MACE-MPA-0 (machine-learned potential) run on NiRuLa2O6 (P4/mmm, tetragonal) (remark: without LO-TO splitting) finished: ω_max(Γ) = 653 cm-1
PBEsol+D3(BJ) run on CdI2-type stannic selenide (remark: without LO-TO splitting) finished: ω_max(Γ) = 245 cm-1
LDA run on Mg3SeTe2 (I-4m2, tetragonal) (remark: without LO-TO splitting) finished: ω_max(Γ) = 306 cm-1
PBE run on R8 Si (R-3), +1% biaxial strain in the (0001) plane (remark: without LO-TO splitting) finished: ω_max(Γ) = 458 cm-1; vs measured: unstrained Si (Fd-3m): highest zone-centre phonon 520 cm⁻¹ (Raman scattering)
PBE run on NaRbHI (P4mm, tetragonal), under uniaxial strain of +1% in the [001] direction (remark: without LO-TO splitting) finished: ω_max(Γ) = 742 cm-1
PET-MAD-S 1.6+D3(BJ) (machine-learned potential) run on γ-indium(II) selenide (remark: without LO-TO splitting) finished: ω_max(Γ) = 233 cm-1; vs measured: highest zone-centre phonon 225 cm⁻¹ (γ (3R), single crystal, A1 nonpolar mode, Raman scattering)
PBE run on ordered RbCl0.8I0.2 (P4/mmm, tetragonal) (remark: without LO-TO splitting) finished: ω_max(Γ) = 154 cm-1
r2SCAN run on theta-aluminum(III) oxide, under uniaxial strain of +1% in the [010] direction (remark: without LO-TO splitting) finished: ω_max(Γ) = 840 cm-1; vs measured: unstrained Al2O3 (corundum, R-3c): highest zone-centre phonon 751 cm⁻¹ (ceramic, Raman backscattering)
SevenNet-0 (machine-learned potential) run on Sc3C2F (P-3m1) (remark: without LO-TO splitting) finished: ω_max(Γ) = 634 cm-1
r2SCAN run on AlGa2As2Sb (Imm2, orthorhombic) (remark: without LO-TO splitting) finished: ω_max(Γ) = 362 cm-1
PBEsol run on SiGe (P63mc) (remark: without LO-TO splitting) finished: ω_max(Γ) = 482 cm-1; vs measured: Si0.5Ge0.5 (diamond-type random alloy, Fd-3m): highest zone-centre phonon 490 cm⁻¹ (film, 300 K, Raman scattering)
LDA run on Hf3AlC (Pm-3m) (remark: without LO-TO splitting) finished: ω_max(Γ) = 653 cm-1
Stillinger-Weber (force field) run on hexagonal cadmium(II) telluride (remark: without LO-TO splitting) finished: ω_max(Γ) = 204 cm-1; vs measured: CdTe (F-43m): highest zone-centre phonon 141 cm⁻¹ (Raman scattering)
PET-OMat-S (machine-learned potential) run on Sn2Cu3La (P6/mmm, hexagonal) (remark: without LO-TO splitting) finished: ω_max(Γ) = 213 cm-1
MACE-MPA-0 (machine-learned potential) run on ordered Mg0.5Zn0.5Te (P-4m2, tetragonal) (remark: without LO-TO splitting) finished: ω_max(Γ) = 250 cm-1
LDA run on ordered Hg0.5Zn0.5Se (P3m1, trigonal) (remark: without LO-TO splitting) finished: ω_max(Γ) = 218 cm-1
PET-OMat-S (machine-learned potential) run on Co2PtMn3Sb3 (P3m1, trigonal) (remark: without LO-TO splitting) finished: ω_max(Γ) = 238 cm-1
MACE-MPA-0+D3(BJ) (machine-learned potential) run on red copper oxide (Pn-3m, cubic), under uniaxial strain of +1.5% in the [111] direction (remark: without LO-TO splitting) finished: ω_max(Γ) = 636 cm-1; vs measured: unstrained Cu2O (cuprite, Pn-3m): highest zone-centre phonon 605 cm⁻¹ (single crystal, infrared reflectance with Kramers-Kronig transformation)
MACE-MPA-0 (machine-learned potential) run on NbTaSrLi2S7 (Cmmm, orthorhombic) (remark: doubtful: it relaxed to a cell whose proportions differ from the given one's by over 8%; without LO-TO splitting) finished: ω_max(Γ) = 427 cm-1
LDA run on L12 Rh3Th (remark: without LO-TO splitting) finished: ω_max(Γ) = 184 cm-1
revPBE+D3(BJ) run on BiSbSTe2, two-dimensional structure (remark: without LO-TO splitting) finished: ω_max(Γ) = 233 cm-1
Stillinger-Weber (force field) run on HgZnSeTe (R3m), -1% uniaxial strain along [0001] (remark: without LO-TO splitting) finished: ω_max(Γ) = 292 cm-1
vdW-DF2 run on L12 PtNi3 (remark: without LO-TO splitting) finished: ω_max(Γ) = 216 cm-1
GFN1-xTB (tight binding) run on W4Se7Te (P3m1), -2.4% biaxial strain in the (0001) plane (remark: without LO-TO splitting) finished: ω_max(Γ) = 319 cm-1
PET-OMAD-S (machine-learned potential) run on CSi3 (R3m, rhombohedral) (remark: without LO-TO splitting) finished: ω_max(Γ) = 723 cm-1
r2SCAN run on CuAgCl2 (P3m1, trigonal) (remark: without LO-TO splitting) finished: ω_max(Γ) = 260 cm-1
PET-OMAD-S (machine-learned potential) run on Si5C3Ge2 (R3m) (remark: without LO-TO splitting) finished: ω_max(Γ) = 760 cm-1
MACE-MPA-0 (machine-learned potential) run on KTe2O6 (Fd-3m) (remark: without LO-TO splitting) finished: ω_max(Γ) = 509 cm-1
PBEsol run on elpasolite caesium lithium yttrium chloride, +2% axial strain along [110] at fixed cross-section (remark: without LO-TO splitting) finished: ω_max(Γ) = 276 cm-1
PBEsol run on ordered In0.5Al0.5P (P-4m2, tetragonal), -3% axial strain along [001] at fixed cross-section (remark: without LO-TO splitting) finished: ω_max(Γ) = 434 cm-1
PBE run on WMoS4, sheet (remark: without LO-TO splitting) finished: ω_max(Γ) = 446 cm-1
r2SCAN run on ordered Sc0.8Al0.2N (I4/mmm, tetragonal), at p = 10 GPa (remark: without LO-TO splitting) finished: ω_max(Γ) = 824 cm-1